Experiment gives SiO2 (P42/mnm) an optical gap of 8.75 eV (single crystal, 290 K, optical absorption threshold).
Task: estimate the GW (G0W0 from PBE) result for stishovite (SiO2).
Answer: calculated E_g (direct) 7.553 eV

Task: estimate the PBEsol result for BaCaTi2O6 (P4/mmm) (-1% uniaxial strain along [110]).
Answer: volume 12 Å³/atom

Experimentally, unstrained WO3 (P21/c) has a volume of 13.22 Å³/atom (diffraction).
Q: What does PBE give for ReO3-type WO3 (-4.5% uniaxial strain along [001])?
A: The volume is 13 Å³/atom.

Measurements on MnSrO3 (Pm-3m) at ambient pressure find an ordered moment of 2.6 μB (for Mn, 77 K, neutron diffraction).
Q: What does PBEsol give for cubic perovskite MnSrO3 (at 4.5 GPa)?
A: The second-order elastic constant C44 is 125.5 GPa, the largest local magnetic moment (spin contribution) is 2.325 μ_B, the polycrystalline Poisson's ratio ν (Hill average) is 0.252, the speed of sound (longitudinal, polycrystalline) is 7.911 km/s, the S-wave velocity of the polycrystalline material is 4.555 km/s and the Debye temperature (elastic) is 685.4 K.

Q: What does PBEsol give for NiCo3 (P2/m, no. 10) (+0.5% uniaxial strain along [001])?
A: The net magnetic moment μ is 1.4 μB per atom.

Q: What does PBE+D3(BJ) give for VWS4 (P-6m2, no. 187)?
A: The volume is 17 Å³/atom.

Q: What does r²SCAN give for NbTaHf2C4 (C2/m, no. 12) (-1.5% biaxial strain in the (001) plane)?
A: The a is 10.53 Å, the lattice constant b is 3.162 Å, the c-axis lattice parameter is 5.606 Å, the calculated density is 12.27 g/cc, the average nearest-neighbor distance is 2.233 Å and the smallest first-neighbour distance of tantalum is 2.217 Å.

Q: What does PBEsol give for NbTiN2 (P-6m2, no. 187)?
A: The calculated density is 6.938 g/cc, the average nearest-neighbor distance is 2.164 Å, the a is 2.907 Å, the c-axis lattice parameter is 5.521 Å and the mean distance between the niobium site and the 6 closest atoms is 2.190 Å.

Q: What does PBEsol give for NbFeCaSrO6 (F-43m, no. 216) (at 20 GPa)?
A: The calculated band gap is 0.0 eV.

Q: What does PBE+D3(BJ) give for ZrHfSi2O8 (Amm2, no. 38)?
A: The longest O bond length in the first coordination shell is 2.565 Å.

Task: estimate the HSE06@PBE result for orthorhombic Ba2SiO4 (Pnma, no. 62).
Answer: calculated E_g (direct) 6.606 eV

Q: What does RPBE give for ordered Ge0.25Si0.75O2 (P321, no. 150) (P321 order with 12% unlike pairs) (remark: doubtful: it includes the strain energy of another functional's geometry)?
A: The energy difference ΔE with respect to the P3 ordered configuration is -5.276 meV atom⁻¹.